TaSnS2Se2 (P3m1) / LDA (VWN) / mean density of states in a window of roughly ±0.4 eV centred on EF 0.318 states/eV per atom
LaCu2Ge2 (I4/mmm), neutral H(i) center, periodic cell with 25 atoms / DFT (PBE) / mean density of states in a window of roughly ±0.4 eV centred on EF 0.255 states/eV per atom
GaAlPSb (R3m), ε_biaxial = -2.25%, strain plane (0001) in the ordered-cell basis / AM05 / mean density of states in a window of roughly ±0.4 eV centred on EF 0.059 states/eV per atom
rocksalt hafnium nitride, Nb(Hf) center, on 1 of 27 sublattice sites / DFT (r2SCAN) / mean density of states in a window of roughly ±0.4 eV centred on EF 0.287 states/eV per atom
L12 Ni3Fe, Zn(Fe) center, with 12.5% zinc / DFT (PBE) / mean density of states in a window of roughly ±0.4 eV centred on EF 0.825 states/eV per atom / spin polarization ratio near the Fermi energy -54.52 % / net spin magnetization integrated over the cell 34.72 μB / maximum site-projected spin moment 2.971 μB
epsilon-Au3In, Ga(In) center, with 12.5% gallium / DFT (PBEsol) / mean density of states in a window of roughly ±0.4 eV centred on EF 0.305 states/eV per atom
TiS2 (P-3m1), P substituting for S, 1 in 18 / PBE+D3(BJ) / mean density of states in a window of roughly ±0.4 eV centred on EF 0.241 states/eV per atom
Ta2Te2SeS (P3m1) / PBE+D3(BJ) / mean density of states in a window of roughly ±0.4 eV centred on EF 0.556 states/eV per atom / E_mix (ref. Ta2Se3S and Ta2Te3S, both P3m1) 1.248 meV/atom
Ti3Co3SiGe2 (P-6) / DFT (PBE) / mean density of states in a window of roughly ±0.4 eV centred on EF 0.745 states/eV per atom
ordered TaSi0.5Ge0.5 (Pmm2), neutral V(Ta) center (next to 4 Ge, 2 Si and 6 Ta), periodic cell with 32 atoms / r2SCAN+SOC / mean density of states in a window of roughly ±0.4 eV centred on EF 0.455 states/eV per atom
TiNbRu2 (Fm-3m), neutral V(Ti) center, periodic cell with 32 atoms / PW91 / mean density of states in a window of roughly ±0.4 eV centred on EF 0.623 states/eV per atom
B2 IrAl (Pm-3m), neutral Ir vacancy, 32-atom cell / DFT (PBEsol) (remark: doubtful) / mean density of states in a window of roughly ±0.4 eV centred on EF 0.204 states/eV per atom
NbWS2Se2 (P3m1), neutral V(S) center (next to 3 W), periodic cell with 24 atoms / r2SCAN+SOC / mean density of states in a window of roughly ±0.4 eV centred on EF 0.413 states/eV per atom
TaMo3N4 (P-3m1), neutral Mo(Ta) center, periodic cell with 32 atoms / DFT (PBE) / mean density of states in a window of roughly ±0.4 eV centred on EF 0.405 states/eV per atom
BaAl4 (I4/mmm), neutral Al vacancy (5-fold site), 45-atom cell / DFT (r2SCAN) / mean density of states in a window of roughly ±0.4 eV centred on EF 0.291 states/eV per atom
PdPtGe (Pm) / revTPSS / mean density of states in a window of roughly ±0.4 eV centred on EF 0.225 states/eV per atom
IrPtSi2 (P21/m), neutral Si(Ir) center, periodic cell with 32 atoms / DFT (PBEsol) / mean density of states in a window of roughly ±0.4 eV centred on EF 0.182 states/eV per atom
fcc nickel / DFT (PBE) / mean density of states in a window of roughly ±0.4 eV centred on EF 1.473 states/eV per atom / spin polarization ratio near the Fermi energy -67.18 % / maximum site-projected spin moment 0.676 μB; vs measured: ordered moment = 0.62 μB (for Ni, neutron scattering)
β-tin / DFT (PBE) / mean density of states in a window of roughly ±0.4 eV centred on EF 0.508 states/eV per atom
ordered CdS0.5Se0.5 (R-3m), neutral Cd(i) center, periodic cell with 28 atoms / PBE+rVV10L / mean density of states in a window of roughly ±0.4 eV centred on EF 0.110 states/eV per atom
L12 Ni3Mn / DFT (PBEsol) / mean density of states in a window of roughly ±0.4 eV centred on EF 1.043 states/eV per atom / spin polarization ratio near the Fermi energy 16.11 % / maximum site-projected spin moment 3.063 μB; vs measured: ordered moment = 3.2 μB (for Mn, ordered alloy)
Si7C5Ge2 (P1), neutral V(Ge) center (site 1 of 2), periodic cell with 28 atoms / DFT (r2SCAN) / mean density of states in a window of roughly ±0.4 eV centred on EF 0.122 states/eV per atom
ScCu2N2I (P-6m2) / DFT (PBEsol) / mean density of states in a window of roughly ±0.4 eV centred on EF 0.723 states/eV per atom
ordered Ga0.125Al0.875 (R-3m) / DFT (PBEsol) / mean density of states in a window of roughly ±0.4 eV centred on EF 0.378 states/eV per atom
PtPdSi2 (Cc) / DFT (PBEsol) / mean density of states in a window of roughly ±0.4 eV centred on EF 0.262 states/eV per atom
ordered Si0.5Ge0.25Sn0.25 (P3m1), neutral Si(Sn) center, periodic cell with 36 atoms / MS2 / mean density of states in a window of roughly ±0.4 eV centred on EF 0.029 states/eV per atom
Ge2SbGaTe5 (P3m1) / rev-vdW-DF2 / mean density of states in a window of roughly ±0.4 eV centred on EF 0.350 states/eV per atom
Nb2W2S5Se3 (P3m1), neutral V(S) center (site 5 of 5), periodic cell with 36 atoms / DFT (LDA) / mean density of states in a window of roughly ±0.4 eV centred on EF 0.411 states/eV per atom
HfZrAs3Se (Cmm2), P(As) center (5-fold site), +3% biaxial strain in the (110) plane (indexed on the ordered cell), 1 in 12 / DFT (LDA) / mean density of states in a window of roughly ±0.4 eV centred on EF 0.232 states/eV per atom
NbWSe4 (P-6m2), Mo(W) center, on 1 of 4 sublattice sites / GFN1-xTB (tight binding) / mean density of states in a window of roughly ±0.4 eV centred on EF 0.548 states/eV per atom
NbW3Se8 (Pmm2), neutral Nb(W) center (site 1 of 3), periodic cell with 24 atoms / GFN1-xTB (tight binding) / mean density of states in a window of roughly ±0.4 eV centred on EF 0.526 states/eV per atom
rocksalt titanium nitride (Fm-3m), H(N) center, on 1 of 16 sublattice sites / DFT (PBEsol) / mean density of states in a window of roughly ±0.4 eV centred on EF 0.408 states/eV per atom